Calculated properties

## orthorhombic Ba2ZrTiO6 (Amm2)
MACE-MPA-0 (machine-learned potential) results
volume: 14.6 Å³/atom

## Sb4Se3Te3, sheet, +2.25% uniaxial strain along the shortest lattice vector
HSE06@PBE results
ionization energy: 5.49 eV

## cubic ZnFe2Se4 (Fd-3m), FM spin arrangement
DFT-PBEsol results
remark: doubtful: the average over energy may be far from the value at the Fermi level itself, and can even change the other way
density of states within about 0.4 eV of the Fermi level: 0.919 states/eV per atom
spin polarisation near the Fermi level: -69.65 %

## cubic strontium zirconium trioxide, pressurized to 5 GPa
SevenNet-l3i5 (machine-learned potential) results
volume: 14.3 Å³/atom
experiment: SrZrO3 (Pnma) at ambient pressure: volume 13.79 Å³/atom (diffraction)

## monoclinic Ti2PdNiSi4 (Pm), under +6.75% shear between [010] and [001]
DFT-PBEsol results
mean distance to the nearest neighbour: 2.343 Å
shortest distance from Si to its first shell of neighbours: 2.267 Å
longest distance from Si to its first shell of neighbours: 3.037 Å

## hexagonal YNi2Al3 (P6/mmm), under biaxial strain of -3% in the (11-20) plane
PET-OMat-S (machine-learned potential) results
energy relative to the unstrained cell: 20.76 meV/atom
mean in-plane stress, positive in tension: -7.252 GPa

## post-perovskite gallium sesquioxide
PBE+D3 results
theoretical band gap: 1.36 eV
experiment: Ga2O3 (C2/m): band gap 4.9 eV (bulk)

## CsCl-type caesium hydride
PW91 results
theoretical smallest direct gap: 2.749 eV
experiment: CsH (Fm-3m): band gap 4.4 eV (at zero pressure)

## 15R-zinc monosulfide (R3m)
Stillinger-Weber (force field) results
energy relative to the P3m1 structure: 0.00 meV/atom

## zinc-blende SiGe (F-43m)
DFT-PBEsol results
volume: 21.2 Å³/atom

## Pb2TeS (R-3m), -1.5% biaxial strain in the (0001) plane
DFT-PBE results
strain normal to the (0001) plane: 1.520 %

## Co (Fm-3m)
DFT-PBE results
bulk modulus: 220 GPa
experiment: bulk modulus 187 GPa (fcc)

## TiMn2 (P63/mmc), +3% uniaxial strain along [1-100]
DFT-PBEsol results
density of states within about 0.4 eV of the Fermi level: 1.294 states/eV per atom
energy relative to the unstrained cell: 5.112 meV/atom
uniaxial stress, positive in tension: 4.818 GPa

## rhombohedral GaAlAsSb (R3m), uniaxial strain ε = -1% along [0001]
HSE06@PBE results
theoretical smallest direct gap: 1.042 eV

## cubic Zn6SnPbO2 (Fm-3m)
DFT-PBE results
density of states within about 0.2 eV of the Fermi level: 0.351 states/eV per atom

## HfZrN (Pm), -1.5% biaxial strain in the (001) plane
PET-OMat-S (machine-learned potential) results
volume: 15.7 Å³/atom

## rhombohedral V3Sb2 (R-3m)
DFT-PBE results
density of states within about 0.2 eV of the Fermi level: 0.872 states/eV per atom

## TaMoSeTe3, sheet, +0.5% uniaxial strain in its plane, at right angles to a shortest lattice vector
DFT-r2SCAN results
lattice constant a: 3.578 Å
lattice constant b: 6.228 Å
mean distance to the nearest neighbour: 2.661 Å
height between the outermost atoms: 3.689 Å
shortest distance from Ta to its first shell of neighbours: 2.539 Å
longest distance from Ta to its first shell of neighbours: 2.794 Å

## tetragonal Sc2InAl2N5 (I4/mmm), uniaxial strain ε = +1% along [001]
DFT-PBEsol results
lattice constant a: 3.106 Å
lattice constant c: 21.89 Å
density: 5.169 g/cm³
mean distance to the nearest neighbour: 2.043 Å
shortest distance from Al to its first shell of neighbours: 1.931 Å
longest distance from Al to its first shell of neighbours: 2.197 Å

## trigonal WMoSSe3 (P3m1)
DFT-PBE results
theoretical band gap: 0.84 eV

## orthorhombic Ta10Ge3Si3 (Fmm2), +2.4% strain along [100], no Poisson relaxation
DFT-PBE results
theoretical band gap: 0.00 eV

## hexagonal Ge3Si3N8 (P-6), under biaxial strain of -1% in the (0001) plane
DFT (LDA) results
theoretical band gap: 3.34 eV

## corundum-type Mg4Ta2O9 (P-3c1), under biaxial strain of +1.5% in the (11-20) plane
DFT-PBEsol results
energy relative to the unstrained cell: 3.776 meV/atom
mean in-plane stress, positive in tension: 4.125 GPa

## monoclinic HfWO5 (C2), under biaxial strain of +2.4% in the (100) plane
HSE06@PBE results
theoretical smallest direct gap: 4.144 eV

## In2Ga3AlN6 (P3m1), +1.6% biaxial strain in the (11-20) plane
PBE+D3 results
mean electron effective mass: 0.09 m_e

## PbZrO3 (P4mm)
DFT-r2SCAN results
formation energy: -2.78 eV/atom

## BeBr2 (Ibam), -3.6% uniaxial strain along [001]
PBE+D3(BJ) results
lowest optical phonon at the zone centre (negative if imaginary): 48.67 cm⁻¹
mean electronic relative permittivity: 3.156
long-wavelength refractive index (mean over directions): 1.776

## trigonal GeTa4C4Sn (P3m1)
DFT-PBEsol results
volume: 15.6 Å³/atom

## epsilon-tantalum(III) nitride (P-62m), under biaxial strain of +2% in the (0001) plane
rev-vdW-DF2 results
remark: doubtful: the k-mesh, or the interpolation on it, may be too coarse
density of states within about 0.2 eV of the Fermi level: 0.098 states/eV per atom

## orthorhombic Ta2NbWMo2 (Cmm2), under biaxial strain of +1% in the (100) plane
DFT-r2SCAN results
volume: 16.9 Å³/atom

## La2PtCdGe2 (P-6m2)
DFT-PBE results
formation energy: -0.82 eV/atom

## orthorhombic PdPtGe2 (Pmn2_1), with the lattice vectors of PdNiGe2
LDA (VWN) results
density of states within about 0.2 eV of the Fermi level: 0.258 states/eV per atom